First-principles data

DFT-PBE run on W3HfO8 (space group P2/m) finished: volume = 11.8 Å³/atom
rVV10 run on Ge₂BiSbS₅ (space group R3m, no. 160) finished: formation energy = -0.38 eV/atom
rVV10 run on BaNi₂PAs (space group P4mm, no. 99), in the ferromagnetic phase finished: net magnetic moment = 0.10 μB/atom
PBE+U run on Cs2CaV4O12 (space group P4/mmm) (remark: doubtful) finished: mean electron effective mass = 2.82 m_e
SevenNet-0+D3(BJ) (machine-learned potential) run on Ga₃Al₃N₂P₄ (space group Cm, no. 8), (010)-plane biaxial strain: +0.8% finished: volume = 17.4 Å³/atom
MACE-MPA-0 (machine-learned potential) run on Al2Ir (space group P4/mmm) finished: formation energy = -0.68 eV/atom
PBE0 run on InN, (0001)-plane biaxial strain: +1% (remark: doubtful: the step to a band edge, which was taken from another method's bands, may not hold here) finished: calculated smallest direct gap = 1.378 eV; vs experimental value: unstrained InN (wurtzite, P63mc): band gap 0.7 eV (298 K, approximate)
DFT-PBE run on MgZn₃Te₄ (space group Cm, no. 8) finished: density = 4.927 g/cm³, mean distance to the nearest neighbour = 2.694 Å, lattice constant a = 16.43 Å, lattice constant b = 4.418 Å, lattice constant c = 7.664 Å, β of the conventional cell = 117.7 °
SevenNet-0 (machine-learned potential) run on CsAg₂In₂As₃ (space group P4̄m2, no. 115), +1.5% equibiaxial strain in (001), other strain components zero (remark: without LO-TO splitting) finished: highest zone-center phonon frequency = 164 cm-1
DFT-PBEsol run on CdAuAlO₄ (space group R3m, no. 160) finished: density of states within about 0.2 eV of the Fermi level = 0.274 states/eV per atom
DFT-PBEsol run on Fe3Li3Se4 (space group Cm) finished: net magnetic moment = 0.32 μB/atom
DFT-PBEsol run on CrTaSe₄, two-dimensional crystal, uniaxial Δa/a_0 = +0.8%, with a the shortest lattice vector finished: transverse strain in the plane = -0.066 %
revTPSS run on CoPdSi₂ (space group P2₁, no. 4), (001)-plane biaxial strain: -1.5% finished: density of states within about 0.2 eV of the Fermi level = 0.406 states/eV per atom
DFT-HSE06 run on YScTaNbO₈ (space group P2, no. 3), uniaxial [001] strain of -3.6% finished: calculated band gap = 5.28 eV
r2SCAN+rVV10 run on TiVI₆ (space group P3̄1m, no. 162), uniaxial [0001] strain of +1%, laterally clamped finished: largest spin moment on one atom = 2.353 μB
DFT (LDA) run on In₃Ga₂P₃As₂ (space group Imm2, no. 44) finished: calculated smallest direct gap = 0.329 eV
MACE-MPA-0 (machine-learned potential) run on B₃Al₂Sb₅ (space group C2, no. 5) finished: lowest optical phonon at the zone centre (negative if imaginary) = 77.83 cm⁻¹
revPBE run on Hf₂Si₂PBr (space group P4mm, no. 99) (remark: doubtful) finished: density of states within about 0.2 eV of the Fermi level = 0.114 states/eV per atom
revPBE run on YAl₂N₃ (space group P3m1, no. 156) finished: calculated band gap = 2.14 eV
DFT-PBE run on TaW₃Si₈ (space group I4/mmm, no. 139) (remark: without LO-TO splitting) finished: highest zone-center phonon frequency = 421 cm-1
DFT-PBE run on SbTe₄ (space group P4/mcc, no. 124) (remark: doubtful) finished: density of states within about 0.2 eV of the Fermi level = 0.344 states/eV per atom
GFN1-xTB (tight binding) run on 27R-SiC, uniaxial [11̄00] strain of +1% finished: hole mass (harmonic mean over directions) = 0.866 m_e; vs experimental value: unstrained SiC (α, hexagonal, P63mc): hole mass 1 m_e
DFT-PBE run on MgHfHg6 (space group P-6m2), -1.5% uniaxial strain along [0001] finished: density of states within about 0.2 eV of the Fermi level = 0.499 states/eV per atom, energy relative to the unstrained cell = 0.597 meV/atom, uniaxial stress, positive in tension = -0.628 GPa
DFT-PBEsol run on FeCoNi₂ (space group Pmmm, no. 47), (001)-plane biaxial strain: -2% finished: net magnetic moment = 1.38 μB/atom
PET-OMAD-S (machine-learned potential) run on GeGa (space group I4̄m2, no. 119) finished: volume = 18.1 Å³/atom
DFT-PBEsol run on gamma-Si3N4 (space group Fd-3m), +1.6% biaxial strain in the (001) plane finished: volume = 8.5 Å³/atom; vs experimental value: unstrained Si3N4 (P63/m): volume 10.40 Å³/atom (295 K, diffraction)
DFT-r2SCAN run on HfMoS4, sheet finished: work function = 6.33 eV
DFT (LDA) run on MnRuPtCo (space group P4mm, no. 99), at the lattice parameters of MnFePtCo finished: calculated band gap = 0.00 eV
vdW-DF run on FeSi (space group P6₃/mmc, no. 194), hexagonal wurtzite as starting point finished: net magnetic moment = 0.86 μB/atom; vs experimental value: FeSi (phase not stated): saturation moment per atom 0.1 μB (5 K, disordered alloy, per Fe atom, magnetisation measurements)
MACE-MPA-0 (machine-learned potential) run on SbP₄TaO₁₀ (space group Pc, no. 7) finished: lowest optical phonon at the zone centre (negative if imaginary) = 41.06 cm⁻¹
MACE-MPA-0 (machine-learned potential) run on Dy3AlN (space group Pm-3m) finished: formation energy = -0.95 eV/atom
optB86b-vdW run on K₂Li₈TaNbO₁₀ (space group P1, no. 1) finished: hole mass (harmonic mean over directions) = 2.232 m_e